| compound | symmetry | case | method | remark | result | measured |
|---|---|---|---|---|---|---|
| hcp Mg | P63/mmc | at 2 GPa | PBE | - | mean Fermi velocity 10.32 10⁵ m/s; shear modulus (Hill average) 22.11 GPa; Young's modulus (Hill average) 56.82 GPa; elastic constant C11 74.99 GPa; elastic constant C12 33.09 GPa; elastic constant C13 24.96 GPa | Mg (A3, P63/mmc) at ambient pressure: shear modulus 17.3 GPa (298 K); Mg (P63/mmc) at ambient pressure: Young's modulus 44.1 GPa (293 K, 99+% purity); Mg (hexagonal, P63/mmc) at ambient pressure: C11 59.7 GPa (single crystal, 293 K, ultrasonic), C12 26.2 GPa (single crystal, 293 K, ultrasonic), C13 21.8 GPa (single crystal, 298 K) |
| rock-salt scandium nitride | - | - | r2SCAN | - | volume 11 Å³/atom | volume 11.46 Å³/atom (diffraction) |
| rock-salt cesium chloride | Fm-3m, no. 225 | - | PBEsol | - | energy of formation -2.0 eV/atom | CsCl (Pm-3m): formation enthalpy -442.9 kJ/mol (compiled standard enthalpy) |
| TaWN | P3m1, no. 156 | constrained to the TaWC lattice | PBEsol | doubtful | phonon-limited resistivity at 300 K 43 μΩ cm | - |
| GaBNP | P3m1 | +1.2% biaxial strain in the (0001) plane | PBEsol | - | theoretical band gap 0.4 eV | - |
| B2 cobalt aluminide | - | - | PBEsol | - | volume 11 Å³/atom | - |
| YScNi2Bi2 | P-4m2, no. 115 | - | PET-OMAD-S (machine-learned potential) | - | shear modulus (Hill average) 54.21 GPa; Young's modulus (Hill average) 134.8 GPa; highest zone-centre vibration of the computed cell 213.0 cm⁻¹; energy of mixing from YNiBi and ScNiBi in the F-43m structure 13.72 meV/atom; Poisson's ratio (Hill average) 0.243; longitudinal speed of sound in a polycrystal 4.225 km/s | - |
| zinc-blende cadmium selenide | F-43m, no. 216 | under biaxial strain of -0.5% in the (001) plane | PBEsol | - | mean electron mass 0.05 m_e | CdSe (F-43m): electron mass 0.119 m_e (film, doped, 10.5 nm, 4.2 K, cyclotron resonance) |
| ordered Ga0.5In0.5N | R3m, no. 160 | - | PBEsol | - | shear modulus (Hill average) 70.03 GPa; Young's modulus (Hill average) 182.7 GPa; elastic constant C11 262.9 GPa; elastic constant C12 101.3 GPa; elastic constant C13 88.78 GPa | - |
| ordered Sr0.75Ca0.25O | Pm-3m, no. 221 | - | PBEsol | - | energy of formation -2.9 eV/atom | - |
| BAl2P2As | I-4m2 | - | PET-OMat-S+D3(BJ) (machine-learned potential) | - | energy of formation -0.2 eV/atom | - |
| wurtzite zinc sulfide | - | under biaxial strain of -1% in the (11-20) plane | PET-OMat-S+D3(BJ) (machine-learned potential) | - | volume 19 Å³/atom | unstrained ZnS (P63mc): volume 19.81 Å³/atom (diffraction) |
| 3R-silver indium oxide | - | - | PBEsol | - | shear modulus (Hill average) 31.60 GPa; Young's modulus (Hill average) 87.43 GPa; elastic constant C11 172.7 GPa; elastic constant C12 73.89 GPa; elastic constant C13 90.43 GPa | - |
| rock-salt sodium fluoride | Fm-3m, no. 225 | - | PBEsol | - | bulk modulus 50 GPa | bulk modulus 48.5 GPa |
| Ta2AgAl5 | P4/mmm | on the lattice of Ta2CuAl5 | r2SCAN | - | theoretical band gap 0.0 eV | - |
| ordered Ga0.5Al0.5P | P-4m2, no. 115 | - | PW91 | doubtful | mean electron mass 0.35 m_e | - |
| calcium fluoride | Fm-3m, no. 225 | under biaxial strain of -1.5% in the (001) plane | PET-OMat-S (machine-learned potential) | - | mean lattice thermal conductivity at 300 K 8.497 W/(m K); lattice thermal conductivity across the c axis at 300 K 8.227 W/(m K); lattice thermal conductivity along the c axis at 300 K 9.038 W/(m K); mean lattice thermal conductivity at 300 K with a single isotope of each element 8.536 W/(m K) | unstrained CaF2 (Fm-3m): thermal conductivity 9.2 W/(m K) (295 K); unstrained CaF2 (fluorite, Fm-3m): thermal conductivity 9.7 W/(m K) (300 K), thermal conductivity 9.71 W/(m K) |
| rock-salt niobium carbide | Fm-3m, no. 225 | - | PBEsol | - | density 7.926 g/cm³; mean distance to the nearest neighbour 2.223 Å; lattice constant a 4.447 Å; mean distance from the Nb site to its 6 nearest neighbours 2.223 Å | density 7.82 g/cm³ (face-centred cubic), a = 4.44 Å (NaCl type) |
| cubic perovskite potassium magnesium fluoride | - | - | LDA | - | Poisson's ratio (Hill average) 0.244; longitudinal speed of sound in a polycrystal 6.947 km/s; transverse speed of sound in a polycrystal 4.043 km/s; elastic Debye temperature 584.5 K | Poisson's ratio 0.233 (cubic perovskite, 293 K, Hill average of single-crystal elastic constants, ultrasonic pulse), longitudinal speed of sound 6.683 km/s (cubic perovskite, 298 K, Hill average of single-crystal elastic constants, ultrasonic pulse), transverse speed of sound 3.938 km/s (cubic perovskite, 298 K, Hill average of single-crystal elastic constants, ultrasonic pulse), Debye temperature 547 K (295 K, from elastic constants, from the room-temperature average sound velocity listed by Poirier) |
| rhombohedral barium titanate | - | uniaxial strain ε = -1.5% along [0001] | PBE | - | mean electron mass 0.86 m_e | unstrained BaTiO3 (P4mm): electron mass 6.5 m_e |
| B3 titanium carbide | - | - | PBEsol | - | shear modulus (Hill average) 33.97 GPa; Young's modulus (Hill average) 95.67 GPa; elastic constant C11 194.8 GPa; elastic constant C12 163.2 GPa; elastic constant C44 56.26 GPa | TiC (Fm-3m): Young's modulus 450 GPa (fibre); TiC (cubic, Fm-3m): shear modulus 182 GPa (293 K, polycrystal average from single-crystal data) |
| rock-salt lanthanum monosulfide | - | under biaxial strain of +3% in the (001) plane | PBEsol | - | volume 26 Å³/atom | unstrained LaS (Fm-3m): volume 25.08 Å³/atom (diffraction) |
| NaCl-type barium selenide | - | - | LDA | - | volume 34 Å³/atom | volume 35.94 Å³/atom (diffraction) |
| CaGaSiH | P3m1, no. 156 | under biaxial strain of -1.5% in the (0001) plane | MACE-MPA-0 (machine-learned potential) | - | energy relative to the unstrained cell 3.762 meV/atom; mean in-plane stress, positive in tension -2.437 GPa | - |
| clausthalite (lead selenide) | - | uniaxial strain ε = -2% along [001] | PBEsol | without LO-TO splitting | top optical phonon 78 cm-1 | unstrained PbSe (NaCl type, Fm-3m): zone-centre TO phonon 44 cm⁻¹ (77 K) |
| gamma-potassium nitrate | - | - | PET-MAD-S 1.6+D3(BJ) (machine-learned potential) | - | volume 14 Å³/atom | volume 15.53 Å³/atom (298 K, diffraction) |
| theta-tantalum nitride | - | uniaxial strain ε = +1.5% along [0001] | LDA | - | density of states within about 0.2 eV of the Fermi level 0.035 states/eV per atom; energy relative to the unstrained cell 5.872 meV/atom; uniaxial stress, positive in tension 11.91 GPa | - |
| β1-NiZn | P4/mmm | - | PBEsol | - | elastic constant C13 157.4 GPa; elastic constant C33 200.7 GPa; elastic constant C44 120.6 GPa; Poisson's ratio (Hill average) 0.320; longitudinal speed of sound in a polycrystal 5.454 km/s; transverse speed of sound in a polycrystal 2.804 km/s | - |
| ordered Mg0.75Zn0.25O | Pm-3m, no. 221 | - | LDA (VWN) | doubtful | hole mass (harmonic mean over directions) 0.944 m_e | - |
| Hf3TaC4 | Pm-3m, no. 221 | - | TPSS | doubtful | density of states within about 0.4 eV of the Fermi level 0.194 states/eV per atom | - |
| CaZn2Sb2 | P-3m1 | -2% biaxial strain in the (0001) plane | r2SCAN | - | energy relative to the unstrained cell 8.006 meV/atom; mean in-plane stress, positive in tension -2.606 GPa | - |
| PtCuAl2 | P4/mmm | - | PET-OMat-S (machine-learned potential) | - | shear modulus (Hill average) 44.24 GPa; Young's modulus (Hill average) 120.9 GPa; elastic constant C11 231.5 GPa; elastic constant C12 81.88 GPa; elastic constant C13 140.4 GPa; elastic constant C33 170.8 GPa | - |